LiMgAs (Pnma, No. 62) | PBEsol | calculated band gap: 1.3 eV
Ag2CuAl (P4/mmm, No. 123), at 4 GPa | MACE-MPA-0 (machine-learned potential) | lowest optical phonon frequency at Γ (imaginary shown as negative): 92.23 1/cm
Cr3FeO6 (R3, No. 146) | PBE (remark: doubtful: the gap is so narrow that the bands may be inverted) | direction-averaged hole mass m_h (harmonic mean): 2.796 m_e
CdZn4Te5 (R3m) | PBEsol | electron effective mass m*: 0.08 m_e
rocksalt ScS (Fm-3m, No. 225) | PBE | bulk modulus B_0: 100 GPa
rocksalt ScN (Fm-3m, No. 225), +1.5% (001) biaxial strain | SevenNet-0 (machine-learned potential) | volume: 12 Å^3/atom; vs measured: unstrained ScN (Fm-3m): volume = 10.94 Å³/atom (diffraction)
SiGe (Pmna, No. 53), shear strain of +3% between the [100] and [010] directions | PBE | mean NN distance: 2.404 Å | d_min(Ge–first shell): 2.432 Å | longest Ge–neighbour distance in the first coordination sphere: 2.484 Å
B2 AlRu (Pm-3m, No. 221), with the lattice vectors of TiRu | PET-OMat-S (machine-learned potential) (remark: without LO-TO splitting) | top zone-centre optical mode: 259 1/cm
cubic K2SnBr6 (Fm-3m, No. 225), (110) biaxial strain, ε_∥ = -1.5%, ε_⊥ = 0 | PBE | mean NN distance: 2.893 Å | d_min(Sn–first shell): 2.638 Å | longest Sn–neighbour distance in the first coordination sphere: 2.641 Å
CuZn2O3 (P3m1, No. 156) | PBE | heat of formation: -1.1 eV/atom
CdHgSSe (R3m, No. 160) | r2SCAN | calculated band gap: 0.2 eV
In2AsSb (P-4m2, No. 115) | PBEsol | second-order elastic constant C44: 29.47 GPa | ν (Hill average): 0.303 | hardness (Vickers, empirical estimate): 3.384 GPa | aggregate compressional wave velocity V_P: 3.736 km/s | isotropic aggregate V_S: 1.984 km/s | elastic-constant Debye temperature T_D: 209.9 K